Simulation summary

We ran r2SCAN on Ba₆Ir intermetallic (Pnma) and found that its volume is 58.6 Å³ per atom.
We ran HSE06 on GePN₃ (P2₁) and found that its volume is 12.0 Å³ per atom.
We ran r2SCAN on K10O3I4 (I4/mmm) and found that its volume is 31.8 Å³ per atom.
We ran r2SCAN on EuGd2BeO5 (P21/c) and found that its volume is 12.0 Å³ per atom. Experiment gives it a volume of 12.01 Å³/atom (diffraction).
We ran r2SCAN on 1H-CaAlSi (P6̄m2) and found that its volume is 22.3 Å³ per atom.
We ran r2SCAN on Zr₅CSb₃ (P6₃/mcm) (non-spin-polarized) and found that its volume is 20.0 Å³ per atom.
When CsCuSe₄ (cesium copper selenide) (P2₁2₁2₁) is calculated with r2SCAN+rVV10, the volume is 28.6 Å³ per atom.
When Zn32O15Se16S (I-4) is calculated with r2SCANh, the volume is 16.6 Å³ per atom.
When Ti3GaC (Pm-3m) is calculated with PBEsol, the volume is 14.0 Å³ per atom.
When Er2CuGa (P4/mmm) is calculated with r2SCAN, the volume is 20.8 Å³ per atom.
We ran r2SCAN on HfIrCu intermetallic (Cmcm) and found that its volume is 15.4 Å³ per atom.
When P4O7S (P-1) is calculated with r2SCAN+rVV10, the volume is 15.0 Å³ per atom.